Simulation summary

According to GGA-PBEsol, Ga$_3$NPAs [Cm, #8] has a V/N of 17.5 Å³ per atom.

According to PET-MAD-S 1.6 (machine-learned potential), Sn3Ge3Si4 [Cm] has a V/N of 25.2 Å³ per atom.

According to GGA-PBEsol, Ti$_3$Co$_4$Al$_5$ [Pm, #6] has a V/N of 13.2 Å³ per atom.

According to GGA-PBEsol, Nb2VCN2 [Amm2] has a V/N of 10.1 Å³ per atom.

According to GGA-PBE, Cd2Zn3Se4Te [Imm2] has a V/N of 27.1 Å³ per atom.

According to GGA-PBEsol, Nb [Im-3m] has a V/N of 17.5 Å³ per atom. When it is measured, the volume is 17.98 Å³/atom (diffraction).

According to r²SCAN, SnSi$_3$ [P3m1, #156] has a V/N of 23.5 Å³ per atom.

According to PET-OMAD-S+D3(BJ) (machine-learned potential), Zn$_2$SO [P$\bar{4}$m2, #115] has a V/N of 14.8 Å³ per atom.

According to GGA-PBE, Si3C [P-4m2] has a V/N of 14.9 Å³ per atom.

At the GGA-PBE level, double perovskite ReCoSr₂O₆ (remark: not the ground state) shows a V/N of 12.5 Å³ per atom. Experimentally, it has a volume of 12.30 Å³/atom (diffraction).

At the vdW-DF2 level, Na$_3$PS$_2$Se$_2$ [P2$_1$, #4] shows a V/N of 24.8 Å³ per atom.

At the GGA-PBEsol level, ZnCdAl4Se8 [C2] shows a V/N of 24.4 Å³ per atom.